Calculated properties

hexagonal close-packed magnesium, P = 3 GPa / PBE / volume 21 Å³ per atom; vs measured: Mg (P63/mmc) at ambient pressure: volume = 23.79 Å³/atom (diffraction)
tetragonal Sn₃Cd₃Zn₂O₈ (P4mm, #99) / PBE+D3(BJ) / volume 16 Å³ per atom
trigonal ordered AlSe₀.₇₅S₀.₂₅ (P3m1, #156) / PET-OMAD-S+D3(BJ) (machine-learned potential) / volume 23 Å³ per atom
orthorhombic GaB₃N₃P (Pmm2, #25) / PBE+D3(BJ) / volume 12 Å³ per atom
monoclinic Bi₃Sb (Cm, #8) / optB88-vdW / volume 37 Å³ per atom
tetragonal Li₄AsH (I4₁/a, #88) / r²SCAN+D3(BJ)-ATM / volume 15 Å³ per atom
trigonal NbSnTiS₆ (P3m1, #156) / PBE+D3(BJ) / volume 20 Å³ per atom
W4Mo3N7 (P-6m2) / r2SCAN / volume 10 Å³ per atom